Mg<sub>3</sub>NP (Pm-3m) by r²SCAN => cell volume per atom 14.2 A^3/atom
HfPtGe (P-62m) by GGA-PBEsol (remark: without LO-TO splitting) => ω<sub>max</sub>(Γ) 250 cm-1
Sc<sub>2</sub>In<sub>3</sub>GaN<sub>6</sub> (C2/m) by PET-OMAD-S (machine-learned potential) (remark: without LO-TO splitting) => ω<sub>max</sub>(Γ) 587 cm-1
Cr<sub>4</sub>N (Cmmm) by r²SCAN (remark: without LO-TO splitting) => ω<sub>max</sub>(Γ) 623 cm-1
CaCo<sub>2</sub>GeP (I4mm) by HSE (remark: doubtful: it includes the strain energy of another functional's geometry) => heat of formation -0.49 eV per atom
Fe<sub>3</sub>Zn (Pm-3m) by optB86b-vdW (remark: without LO-TO splitting) => ω<sub>max</sub>(Γ) 296 cm-1
BaY (P6<sub>3</sub>/mmc) by GGA-PBEsol => cell volume per atom 39.1 A^3/atom
K<sub>2</sub>AcLaTe<sub>4</sub> (P2/m) by MACE-MPA-0 (machine-learned potential) => G<sub>Hill</sub> 14.91 GPa, polycrystalline Young's modulus (Hill) 37.63 GPa, polycrystalline Poisson's ratio ν (Hill average) 0.262, polycrystalline longitudinal elastic wave velocity v<sub>l</sub> 3.098 km s⁻¹, S-wave velocity of the polycrystalline material 1.759 km s⁻¹, θ<sub>D</sub> from the mean sound velocity 168.7 K
tetragonal GeP (I4mm) by HISS => density of states N(E) averaged over approximately E<sub>F</sub> ± 0.4 eV 0.189 states/eV per atom
L12 Au<sub>3</sub>Cu, +2% biaxial strain in the (110) plane, other dimensions held by HSE (remark: doubtful: the k-mesh, or the interpolation on it, may be too coarse) => density of states N(E) averaged over approximately E<sub>F</sub> ± 0.2 eV 0.286 states/eV per atom, mean Fermi velocity ⟨v<sub>F</sub>⟩ 10.05 10⁵ m/s
monochlorosilane (SiH<sub>3</sub>Cl) (Cmc2<sub>1</sub>), at 4 GPa by vdW-DF-cx (remark: without LO-TO splitting) => ω<sub>max</sub>(Γ) 2274 cm-1
Cd4Mg2Se5Te (Cm) by r²SCAN => electron effective mass 0.15 m_e
Hf<sub>2</sub>WN<sub>3</sub> (Immm), on the lattice of Hf2CrN3 by r²SCAN (remark: without LO-TO splitting) => ω<sub>max</sub>(Γ) 562 cm-1
Ga4PSb3 (Amm2) by r²SCAN (remark: without LO-TO splitting) => ω<sub>max</sub>(Γ) 315 cm-1
Ag<sub>2</sub>Sn<sub>3</sub> (P-3m1) by r²SCAN => density of states N(E) averaged over approximately E<sub>F</sub> ± 0.2 eV 0.424 states/eV per atom
BaCaZnTe<sub>3</sub> (Cmcm) by r²SCAN => first-shell Zn bond distance (max.) 2.772 Å
TiNbWAl (Cmm2) by r²SCAN => cell volume per atom 16.5 A^3/atom
Ti<sub>3</sub>MoN<sub>4</sub> (P-6m2) by PET-OMAD-S (machine-learned potential) => lowest Γ-point phonon frequency excluding acoustic modes (imaginary reported as negative) 254.3 cm-1
CaY3Pt4Mg2 (C2) by PET-OMAD-S (machine-learned potential) => lowest Γ-point phonon frequency excluding acoustic modes (imaginary reported as negative) 66.46 cm-1
ScPtGa (P-62m) by GGA-PBEsol => density of states N(E) averaged over approximately E<sub>F</sub> ± 0.2 eV 0.627 states/eV per atom, G<sub>Hill</sub> 49.29 GPa, polycrystalline Young's modulus (Hill) 132.0 GPa, stiffness matrix element C11 225.7 GPa, stiffness matrix element C12 108.5 GPa, stiffness matrix element C13 117.2 GPa
Ir<sub>2</sub>PdZn<sub>3</sub> (Cmmm) by GGA-PBEsol => K<sub>0</sub> 214 GPa
Ta<sub>2</sub>MoAsP<sub>2</sub> (Amm2) by HSE (remark: doubtful: it includes the strain energy of another functional's geometry) => heat of formation -0.82 eV per atom
Zn<sub>2</sub>Sc<sub>2</sub>Zr (I4/mmm) by HSE => heat of formation -0.18 eV per atom
ScIn3GaN5 (R3m), -2.25% biaxial strain in the (0001) plane, other dimensions held by HISS => calculated bandgap 2.33 eV
Sc2ZnAl (Fm-3m) by LAK => cell volume per atom 19.5 A^3/atom
Zn2InNO2 (Cmc21) by GGA-PBEsol (remark: doubtful: the gap is so narrow that the bands may be inverted) => electron effective mass 0.05 m_e
RaSrBr<sub>4</sub> (R-3m) by r²SCAN => lowest Γ-point phonon frequency excluding acoustic modes (imaginary reported as negative) 43.57 cm-1, relative permittivity ε<sub>r</sub> (electronic contribution, averaged over directions) 3.052, zero-frequency electronic refractive index (directional average) 1.747, optical birefringence (extraordinary minus ordinary) 0.001
MgHg<sub>2</sub>S<sub>3</sub> (Immm) by GGA-PBEsol => lowest Γ-point phonon frequency excluding acoustic modes (imaginary reported as negative) 47.55 cm-1
Li2BaSe2 (I4/mmm) by PBEsol+D3(BJ) (remark: doubtful) => electron effective mass 0.41 m_e
rock-salt YSb (Fm-3m) by MS-PBEl => cell volume per atom 29.9 A^3/atom [observed: volume 29.28 Å³/atom (diffraction)]
TaRh<sub>3</sub> (P6<sub>3</sub>/mmc) by vdW-DF3-opt1 => calculated bandgap 0.00 eV
Sc<sub>2</sub>PdAu (Fm-3m) by HSE => heat of formation -0.95 eV per atom